First-principles data

DFT-LDA gives MgZnO2 (space group P3m1) (-1% biaxial strain in the (0001) plane) a computed E_gap of 1.57 eV. When Mg0.5Zn0.5O (alloy) is measured, the band gap is 4.5 eV (film, metastable solid solution). HSE06 hybrid DFT gives CdZn2In2O6 (space group R3m, no. 160) (P = 5 GPa) a computed E_gap of 2.13 eV. DD-RSH-CAM gives Mg2ZnC3N6 (space group C2/m, no. 12) a computed E_gap of 5.73 eV. HISS gives Ni3In (space group P63/mmc, no. 194) ((11-20) in-plane biaxial strain of +4.5%, no out-of-plane cell relaxation) a computed E_gap of 0.00 eV. As measured, unstrained Ni3In (P63/mmc) has a band gap of 0 eV (a metal, no gap). HSE06 hybrid DFT predicts that K5InO2S (space group P4/mmm) has a computed E_gap of 0.00 eV. r2SCAN meta-GGA gives CaNbO3 (space group R3c) a computed E_gap of 0.00 eV. HSE06+D3(BJ) predicts that PtTe (space group R-3m, no. 166) ((0001) plane strained biaxially by +0.8%) has a computed E_gap of 0.00 eV. Experiment gives unstrained PtTe (R-3m) a band gap of 0 eV (a metal, no gap). PBEsol+SOC predicts that CaMgPd6 (space group P4/mmm, no. 123) has a computed E_gap of 0.00 eV. HSE06+D3(BJ) predicts that SnPbS4 (space group P3m1) (2 + 2 superlattice) has a computed E_gap of 1.16 eV. HSE06 hybrid DFT predicts that Ta5Al (space group Cmmm, no. 65) has a computed E_gap of 0.00 eV. HSE06 hybrid DFT gives ZrW2S5Se (space group Cm, no. 8) ((001) plane strained biaxially by +0.75%) a computed E_gap of 0.00 eV. DFT-LDA gives Hf2TiSe3Te3 (space group P3m1, no. 156) (+4.5% axial strain along [11-20] at fixed cross-section) a computed E_gap of 0.00 eV.